YNiZn4 [R3m]
functional: HSE06 hybrid DFT
volume: 16 Å³/atom

LaInS2 [No. 166]
functional: MACE-MPA-0 (machine-learned potential)
volume: 30 Å³/atom

HfPtGa [No. 187]
functional: MS2
volume: 16 Å³/atom

changchengite (IrBiS)
functional: DFT (PBEsol)
volume: 19 Å³/atom

LaAlIn2O6 [No. 148]
functional: DFT (PBEsol)
volume: 14 Å³/atom

NaAu [No. 225]
functional: DFT (PBEsol)
volume: 25 Å³/atom

LaAu2Zn2 [No. 139], uniaxial strain ε = +1.5% along [001]
functional: r2SCAN+SOC
volume: 21 Å³/atom

A15 Mo3Sn [No. 223], ε_biax = -1.6% in the (110) plane
functional: r2SCAN meta-GGA
volume: 16 Å³/atom

YNi4Sn [Cmmm]
functional: DFT-LDA
volume: 14 Å³/atom

Ti3Mo2Pt [No. 123], pressurized to 6 GPa
functional: r2SCAN meta-GGA
volume: 15 Å³/atom

In3GaP2Sb2 [No. 8]
functional: r2SCAN meta-GGA
volume: 29 Å³/atom

ordered Hg0.25Zn0.75S [No. 38]
functional: PET-OMAD-S (machine-learned potential)
volume: 21 Å³/atom

CsKAgF5 [No. 47]
functional: HSE06 hybrid DFT
remark: doubtful: it relaxed to a cell whose proportions differ from the given one's by over 8%
volume: 21 Å³/atom

LaYCu2Si2 [No. 164]
functional: r2SCAN+D3(BJ)+SOC
volume: 20 Å³/atom

CaMg2N2 [P-3m1]
functional: WC
volume: 13 Å³/atom

β-ErH2 [Fm-3m], -1% biaxial strain in the (110) plane
functional: DFT (PBEsol)
volume: 11 Å³/atom
observed: unstrained ErH2 (Fm-3m): volume = 11.20 Å³/atom (diffraction)